Q: What does HSE06 give for PtCaGe [Imm2, orthorhombic] (at 4.5 GPa)?
A: The average volume per atom is 19.0 Å3/atom.
Experiment gives PtCaGe (Pnma) at ambient pressure a volume of 19.59 Å³/atom (diffraction).

Q: What does HSE06 give for Cu4SnSiS6 [Cm] (-3.6% biaxial strain in the (001) plane)?
A: The average volume per atom is 18.2 Å3/atom.

Q: What does PBEsol+D3(BJ) give for wurtzite AlN [P63mc] (-3.6% biaxial strain in the (10-10) plane)?
A: The average volume per atom is 9.9 Å3/atom.
As measured, unstrained AlN (P63mc) has a volume of 10.43 Å³/atom (diffraction).

Q: What does PBEsol give for NiCrBaAs2 [I-4m2, tetragonal]?
A: The average volume per atom is 19.8 Å3/atom.

Q: What does PET-MAD-S 1.6 (machine-learned potential) give for Cd6S5Se [Pmm2, orthorhombic]?
A: The average volume per atom is 25.9 Å3/atom.

Q: What does r²SCAN+D3(BJ) give for AgNb5 [Cmmm, orthorhombic] (+1.5% uniaxial strain along [100])?
A: The average volume per atom is 17.6 Å3/atom.

Q: What does AM05 give for CuTaHf [P4/nmm, tetragonal]?
A: The average volume per atom is 16.7 Å3/atom.

Task: estimate the HSE06+D3(BJ) result for HfS2 [P63mc].
Answer: average volume per atom 21.5 Å3/atom

Q: What does SevenNet-0 (machine-learned potential) give for NiPdGeSi [Pmc21, orthorhombic] (remark: doubtful: it relaxed to a cell whose proportions differ from the given one's by over 8%)?
A: The average volume per atom is 14.3 Å3/atom.

Q: What does PET-OMat-S (machine-learned potential) give for Pt3NiTa6 [Amm2, orthorhombic] (+1.5% biaxial strain in the (100) plane)?
A: The average volume per atom is 17.1 Å3/atom.

Q: What does EAM (force field) give for AlCu3 [P4/mmm, tetragonal]?
A: The average volume per atom is 13.3 Å3/atom.

Task: estimate the HSE06 result for hcp Pb.
Answer: average volume per atom 30.6 Å3/atom
Experiment gives it a volume of 29.31 Å³/atom (diffraction).

Q: What does vdW-DF-C09 give for SnGaZn4Sr2Ge2 [Amm2, orthorhombic]?
A: The average volume per atom is 20.8 Å3/atom.

Q: What does PBEsol give for Cu4Si [Im-3m, cubic]?
A: The average volume per atom is 14.5 Å3/atom.

Q: What does r2SCAN give for CdHg2Zn2Te5 [R3m]?
A: The average volume per atom is 32.6 Å3/atom.

Task: estimate the AM05 result for YZn2Ge [P4/mmm] (+2.4% biaxial strain in the (001) plane).
Answer: average volume per atom 18.7 Å3/atom

Task: estimate the r2SCAN result for Au4PdY [R3m, rhombohedral].
Answer: average volume per atom 18.9 Å3/atom

Q: What does SCAN give for W5Ta3 [Cmmm, orthorhombic]?
A: The average volume per atom is 16.1 Å3/atom.

Task: estimate the PBEsol result for ordered In0.25Al0.75P0.75Sb0.25 [P3m1, trigonal].
Answer: average volume per atom 23.7 Å3/atom

Q: What does CAM-B3LYP give for LiFe2IO6 [R3]?
A: The average volume per atom is 11.7 Å3/atom.

Q: What does PBEsol give for ZnPt2ScLa [I-4m2, tetragonal]?
A: The average volume per atom is 20.3 Å3/atom.

Task: estimate the HSE06 result for ordered MgSn0.5Si0.5P2 [I-4, tetragonal].
Answer: average volume per atom 22.8 Å3/atom

Task: estimate the PBEsol result for Ga2InN3 [Imm2, orthorhombic] (-1% biaxial strain in the (100) plane).
Answer: average volume per atom 12.4 Å3/atom

Q: What does r2SCAN give for IrNiGeSi [Pmc21]?
A: The average volume per atom is 13.8 Å3/atom.